Computed values

| compound | symmetry | case | method | remark | result | experiment |
|---|---|---|---|---|---|---|
| TiRu4Al3 | I4/mmm | neutral Ti vacancy, 32-atom cell, from the pure elements | mBEEF | doubtful: it includes the strain energy of another functional's geometry | formation energy 5.76 eV | - |
| (110) Al2 Sc3 Zn1 surface | P4/mmm, no. 123 | d_slab = 9.3 Å | vdW-DF3-opt2 | doubtful: the cells may differ in a second way, such as a distortion that only some of them made, so their differences needn't come from the stated change | work function 3.92 eV | - |
| (110) Cs2 S1 Te2 Zn2 surface | C2/m, no. 12 | d_slab = 8.2 Å | HSEsol | - | electron affinity 1.39 eV | - |
| Ge4Sn4SeSTe6 | I4mm | - | SOGGA | - | volume 26.6 Å³ per atom | - |
| RbKAu2 | Amm2 | (010) surface, 9.3 Å film | GGA-PBEsol | doubtful: the cells may differ in a second way, such as a distortion that only some of them made, so their differences needn't come from the stated change | work function 2.31 eV | - |
| Ag2 Ca1 In1 | - | (101̄0) thin film, thickness t ≈ 8 Å (ordered-cell indices), Cu substitution at the outermost Ag sites | r²SCAN | - | work function 3.22 eV | - |
| C4 N4 Nb5 Ta3 | Cm, no. 8 | P atom occupying a N lattice site (site 4 of 4), sublattice concentration 1/12 | MACE-MPA-0 (machine-learned potential) | - | substitution energy 1.39 eV | - |
| aluminum antimonide | - | Br atom occupying a Sb lattice site, sublattice concentration 1/16 | r2SCAN+D3(BJ)-ATM | - | net spin moment of the cell 0.000 μB; largest spin moment on one atom 0.000 μB | - |
| (100) La4 Se3 Sn1 surface | I4/mmm, no. 139 | d_slab = 9.2 Å | r²SCAN | - | calculated band gap 0.00 eV | - |
| Fe3 Mn1 Ni3 | R3m, no. 160 | Co atom occupying a Ni lattice site (site 1 of 3), doped with 16.7% cobalt | GGA-PBEsol | doubtful | lattice constant a 2.435 Å; lattice constant c 42.01 Å; mean distance from the doped site to its 12 nearest neighbours 2.443 Å; change in volume per atom -1.147 % | - |
| CaIn2O4 | Cmcm | N substituting for O (next to 2 Ca and 3 In), 1 in 16 | HSE | - | calculated widest gap near the Fermi level 1.984 eV; calculated gap between filled and empty levels 1.984 eV; net spin moment of the cell 1 μB; largest spin moment on one atom 0.709 μB | undoped CaIn2O4 (orthorhombic, Pnma): band gap 3.88 eV (powder, diffuse reflectance) |
| Al2 Ni2 Sc1 | P4/nmm, no. 129 | - | r²SCAN | - | lattice constant a 3.806 Å; lattice constant c 10.35 Å | - |